Computed values

crystal; symmetry; system; functional; remark; average volume per atom [Å^3/atom]; experiment
BrClInTl; P4mm; -1% [001] uniaxial strain; GGA-PBE; -; 31.3; -
Al₉Cu₂Ni₂Ti₂; P3m1; -; r²SCAN; -; 15.4; -
Ba3MgMnO6; R-3c; -; PBE+U; -; 15.3; -
CsCl-type caesium bromide; -; -; MS2; -; 40.5; -
Zr4Al2CN; P-3m1; -4.5% uniaxial strain along [11-20]; PET-OMat-S (machine-learned potential); -; 16.6; -
GeN₄SiZn₂; P2₁; (100) plane strained biaxially by +4.5%; PET-OMat-S (machine-learned potential); -; 11.9; -
wurtzite lithium chloride; -; -; PET-MAD-S 1.6 (machine-learned potential); -; 20.5; LiCl (Fm-3m): volume = 17.00 Å³/atom (diffraction)
CNbZr; P2/m; -; DFT-LDA; -; 15.0; -
AlAs₄In₃; Pmm2; -; r2SCAN+D3(BJ); -; 26.5; -
GeNi₆Si₂; P-6; -; DFT-LDA; -; 10.6; -
Hf₃N₈Si₃; P-6; -; DFT-LDA; -; 13.1; -
SSe₂TeZn₄; P3m1; (0001) plane strained biaxially by -1%; r²SCAN; -; 23.0; -
lead metastannate (PbSnO₃); P4/mbm; -; MACE-MPA-0 (machine-learned potential); -; 14.0; PbSnO3 (Fd-3m): volume = 15.39 Å³/atom (diffraction)
Cu₂InKO₄; Amm2; -; MACE-MPA-0 (machine-learned potential); -; 13.4; -
La₂O₉Ti₃Y; P4/mmm; -; GGA-PBE; -; 12.1; -
FeHSe₂; Cmcm; -; DFT-LDA; doubtful; 15.8; -